{"compound": "tetragonal GaZnMg4", "space_group": "P4/mmm, no. 123", "system": "uniaxial ε_[100] = +3%, ε_⊥ = 0", "method": "r2SCAN", "remark": "doubtful", "energy relative to the unstrained structure [meV atom⁻¹]": 4.272}
{"compound": "orthorhombic Zn2Au3Cu3Ba8", "space_group": "Fmm2, no. 42", "system": "Fmm2 ordering, 100% unlike pairs", "method": "SG4", "DOS near E_F (about ±0.4 eV) [states/eV per atom]": 0.753}
{"compound": "tetragonal Nb4Ge3", "space_group": "I4/mmm, no. 139", "system": "same cell size and shape as Nb4Sn3", "method": "r2SCAN", "DOS near E_F (about ±0.2 eV) [states/eV per atom]": 0.727}
{"compound": "monoclinic ordered Zr3Mo0.5W0.5N6", "space_group": "Cm, no. 8", "system": "+1.5% [010] uniaxial strain", "method": "r2SCAN", "energy relative to the unstrained structure [meV atom⁻¹]": 2.751, "uniaxial stress (+ tensile, − compressive) [GPa]": 4.933}
{"compound": "Pb2ZnWO6", "space_group": "Fm-3m", "method": "AM05", "electron band mass [mₑ]": 1.32}
{"compound": "orthorhombic PbO2", "space_group": "Pnma, no. 62", "system": "+2% [010] uniaxial strain", "method": "PBEsol", "volume [A^3/atom]": 13.5, "experiment": "unstrained PbO2 (P42/mnm): volume = 13.88 Å³/atom (diffraction)"}
{"compound": "Mg2GeSiO6", "space_group": "Cc", "method": "PBEsol", "lowest zone-center optical phonon frequency (negative if imaginary) [cm⁻¹]": 131.3, "relative permittivity ε_r (electronic contribution, averaged over directions)": 3.164, "zero-frequency electronic refractive index (directional average)": 1.779}
{"compound": "trigonal ordered In0.25Al0.75Sb0.25As0.75", "space_group": "P3m1, no. 156", "method": "HSE06", "calculated smallest valence-to-conduction band gap at the same k-point [eV]": 1.180}